{"formula": "tetragonal perovskite BaTiO3", "xc": "rigid-ion Morse (force field)", "remark": "doubtful", "V/N [Å³ per atom]": 12.8, "experiment": "volume 12.86 Å³/atom (diffraction)"}